DFT results

[r²SCAN+rVV10] Fe2OSe [P4/mmm]: largest atomic moment = 3.13 μB, magnetisation = 0.00 T, size of the spin polarisation at Fermi level = 0.0 %, lead of parallel spins over the best other order = -174 meV per magnetic atom
[r²SCAN+U] NaMnSbO4 [P4/nmm]: largest atomic moment = 4.11 μB, magnetisation = 0.00 T, lead of parallel spins over the best other order = -119 meV per magnetic atom
[DFT (r2SCAN)] Mn4PtGa3 [P4/mmm]: largest atomic moment = 3.67 μB, magnetisation = 0.00 T, size of the spin polarisation at Fermi level = 0.0 %, lead of parallel spins over the best other order = -162 meV per magnetic atom
[r²SCAN+U+rVV10] NaCrPO4 [P-1]: largest atomic moment = 3.05 μB, magnetisation = 0.00 T, lead of parallel spins over the best other order = -6 meV per magnetic atom
[DFT-PBE] MnSn(BO3)2 [R-3]: largest atomic moment = 4.23 μB, magnetisation = 0.00 T, lead of parallel spins over the best other order = -5 meV per magnetic atom; vs measured: saturation moment per atom = 0.502 μB (powder, in a saturating field, 1.8 K, saturation magnetization in fields up to 14 T)
[DFT (r2SCAN)] NaMoF4 [P-1]: largest atomic moment = 1.17 μB, magnetisation = 0.00 T, lead of parallel spins over the best other order = -154 meV per magnetic atom
[r²SCAN+U] Pb2FeTaO6 [C2]: largest atomic moment = 3.69 μB, magnetisation = 0.00 T, size of the spin polarisation at Fermi level = 0.0 %, lead of parallel spins over the best other order = -11 meV per magnetic atom; vs measured: Pb2FeTaO6 (alloy, R3m): ordered moment = 3.08 μB (for Fe, 10 K, neutron powder diffraction)
[DFT-PBE] MnInAs [P4/nmm]: largest atomic moment = 3.19 μB, magnetisation = 0.00 T, size of the spin polarisation at Fermi level = 0.0 %, lead of parallel spins over the best other order = -138 meV per magnetic atom
[DFT (r2SCAN)] Rh2MnSi [Fm-3m]: largest atomic moment = 3.82 μB, magnetisation = 1.11 T, size of the spin polarisation at Fermi level = 85 %, lead of parallel spins over the best other order = 32 meV per magnetic atom
[r²SCAN+U+rVV10] TlMnO2 [P-1]: largest atomic moment = 3.29 μB, magnetisation = 0.00 T, lead of parallel spins over the best other order = -41 meV per magnetic atom
[r²SCAN+rVV10] NaNi2Se4 [C2/m] (remark: the magnetic order is undecided): largest atomic moment = 0.46 μB, magnetisation = 0.08 T, size of the spin polarisation at Fermi level = 94 %, lead of parallel spins over the best other order = 3 meV per magnetic atom
[r²SCAN+U] CsMnSbO4 [P4/nmm]: largest atomic moment = 4.17 μB, magnetisation = 0.00 T, lead of parallel spins over the best other order = -84 meV per magnetic atom
[r²SCAN+rVV10] CrOF [Pmmn]: largest atomic moment = 2.43 μB, magnetisation = 0.00 T, lead of parallel spins over the best other order = -1.1 meV per magnetic atom
[DFT (r2SCAN)] ThMn2Si2 [I4/mmm]: largest atomic moment = 3.35 μB, magnetisation = 0.00 T, size of the spin polarisation at Fermi level = 0.0 %, lead of parallel spins over the best other order = -106 meV per magnetic atom; vs measured: ordered moment = 1.75 μB (tetragonal, for Mn)
[DFT (r2SCAN)] Cs2CoF4 [I4/mmm]: largest atomic moment = 2.51 μB, magnetisation = 0.00 T, lead of parallel spins over the best other order = -89 meV per magnetic atom
[DFT (r2SCAN)] PaZrAs2 [R-3m]: largest atomic moment = 0.73 μB, magnetisation = 0.00 T, size of the spin polarisation at Fermi level = 0.0 %, lead of parallel spins over the best other order = -15.4 meV per magnetic atom
[r²SCAN+rVV10] EuSe3 [P-421m] (remark: the magnetic order is undecided): largest atomic moment = 6.85 μB, magnetisation = 0.83 T, size of the spin polarisation at Fermi level = 60 %, lead of parallel spins over the best other order = 1 meV per magnetic atom
[DFT (r2SCAN)] BaNiNpN3 [Cmcm]: largest atomic moment = 1.25 μB, magnetisation = 0.00 T, size of the spin polarisation at Fermi level = 100 %
[DFT (r2SCAN)] Pa3NbS4 [Pm-3m]: largest atomic moment = 0.64 μB, magnetisation = 0.10 T, size of the spin polarisation at Fermi level = 18 %, lead of parallel spins over the best other order = 26 meV per magnetic atom
[DFT (r2SCAN)] CuMnFeSe3 [C222]: largest atomic moment = 3.76 μB, magnetisation = 0.00 T, lead of parallel spins over the best other order = -410 meV per magnetic atom
[r²SCAN+rVV10] Ni(NH3)2I2 [Imm2]: largest atomic moment = 1.44 μB, magnetisation = 0.00 T, lead of parallel spins over the best other order = -111 meV per magnetic atom
[r²SCAN+rVV10] K2PdP2 [Cmcm]: largest atomic moment = 0.10 μB, magnetisation = 0.06 T, size of the spin polarisation at Fermi level = 24 %
[r²SCAN+U] SrFe2O4 [P21/m]: largest atomic moment = 4.00 μB, magnetisation = 0.00 T, lead of parallel spins over the best other order = -1 meV per magnetic atom
[r²SCAN+U] NiFeF6 [P4/mmm]: largest atomic moment = 4.03 μB, size of the spin polarisation at Fermi level = 100 %